Calculated properties

formula & symmetry & system & measured & method & remark & result \\
\hline
Pb2HgSn2Te5 & P4mm & -1% biaxial strain in the (001) plane & - & r²SCAN & doubtful: the k-mesh, or the interpolation on it, may be too coarse & density of states within about 0.2 eV of the Fermi level 0.253 states/eV per atom; energy relative to the unstrained cell 2.366 meV/atom; mean in-plane stress, positive in tension -1.211 GPa \\
ThCr2Si2-type As2BaRu2 & - & - & - & PBEsol & - & volume 20.7 Å³/atom \\
HfTiV2O8 & C222 & -1.5% biaxial strain in the (010) plane, other dimensions held & - & CHGNet 0.3.0 (machine-learned potential) & - & energy relative to the unstrained cell 7.940 meV/atom; mean in-plane stress, positive in tension -7.432 GPa \\
ordered HgBr0.5I0.5 & I4mm & on the lattice of Hg2ClI & - & HSE06@PBE & - & calculated smallest direct gap 3.051 eV \\
Cd3S2Se & P-3m1 & - & - & RPBE & - & density of states at the Fermi level 0.066 states/eV per atom \\
bismuth sulfide & - & nanosheet, -2% biaxial strain in its plane & - & PBEsol & - & lowest optical phonon at the zone centre (negative if imaginary) 36.59 cm⁻¹ \\
NaH & Fm-3m & - & volume 14.53 Å³/atom (diffraction) & PBEsol & - & volume 13.8 Å³/atom \\
Al5CrLa3O14 & C2 & - & - & PBE+U & - & largest spin moment on one atom 2.120 μB \\